EV93 run on CrV2HfC4 (space group R3m, No. 160) finished: density of states within about 0.2 eV of the Fermi level = 0.463 states/eV per atom, spin polarisation near the Fermi level = 9.46 %, largest spin moment on one atom = 1.687 μB
vdW-DF2 run on Zr2NiSi (space group Amm2) finished: density of states within about 0.4 eV of the Fermi level = 1.060 states/eV per atom
PBEsol+DMFT run on Ga2MoTi3 (space group Cmmm, No. 65) finished: largest lasting moment of a d shell in the paramagnet = 0.130 μB, largest instantaneous moment of a d shell = 1.700 μB, mass enhancement of the quasiparticles = 1.166
r²SCAN run on Zr3Mo3Ge2Si (space group P-62m) finished: formation energy = -0.63 eV per atom
r2SCAN+D3(BJ) run on GaBiSe2Te (space group P3m1), -0.8% biaxial strain in the (0001) plane finished: volume = 26.6 Å³ per atom
r²SCAN run on CoGe2 (cobalt digermanide) (space group Cmce, No. 64), under biaxial strain of +4.5% in the (100) plane finished: density of states within about 0.4 eV of the Fermi level = 0.482 states/eV per atom, energy relative to the unstrained cell = 43.29 meV/atom, mean in-plane stress, positive in tension = 10.09 GPa
rVV10 run on CO2 (carbon dioxide) (space group P42/mnm, No. 136), under 2 GPa pressure (remark: without LO-TO splitting) finished: highest zone-center phonon frequency = 2309 cm⁻¹ [lab value: CO2 (alpha-CO2 (cubic), Pa-3): highest zone-centre phonon = 2344 cm⁻¹ (film, 65 K, infrared transmission spectroscopy)]
GGA-PBEsol run on MnIr (space group P4/mmm, No. 123), under biaxial strain of +0.5% in the (001) plane finished: strain normal to the (001) plane = -0.398 %
DFT-LDA run on Ba4TiRu3O12 (space group R-3m) finished: density of states within about 0.4 eV of the Fermi level = 0.519 states/eV per atom, spin polarisation near the Fermi level = -4.73 %, largest spin moment on one atom = 0.322 μB
AM05 run on Ga2NiP3 (space group Cm, No. 8) (remark: doubtful: it includes the strain energy of another functional's geometry) finished: formation energy = -0.19 eV per atom
GGA-PBEsol run on PtBaGe (space group P213, No. 198), under biaxial strain of -1% in the (001) plane finished: density of states within about 0.4 eV of the Fermi level = 0.290 states/eV per atom, energy relative to the unstrained cell = 1.440 meV/atom, mean in-plane stress, positive in tension = -0.844 GPa
r²SCAN run on Cd5Mg2Te7 (space group R3m) finished: theoretical smallest direct gap = 1.494 eV